Simulation summary

Crystal & Symmetry & System & Theory & Result & lab value \\
\hline
PbPd$_{6}$La & P4/mmm & - & OFR2 & volume 17.3 Å³/atom & - \\
MoMgF$_{6}$ & P$\bar{3}$1c & (0001)-plane biaxial strain: +1.6% & mBEEF & largest spin moment on one atom 1.747 μB & - \\
GaPtSr & P2$_{1}$3 & - & DFT-r2SCAN & formation energy -0.93 eV/atom & - \\
C4H4N8O2 & P21/c & +1.2% uniaxial strain along [001] & HSE06+D3 & lattice constant a 7.631 Å; lattice constant b 6.331 Å; lattice constant c 7.877 Å; density 1.786 g/cm³; mean distance to the nearest neighbour 1.167 Å; shortest distance from N to its first shell of neighbours 1.020 Å & C4H4N8O2 (P21/c): a = 7.581, b = 6.325, c = 7.891 Å (single crystal, 153 K, single-crystal X-ray diffraction, on the paper's own axes) \\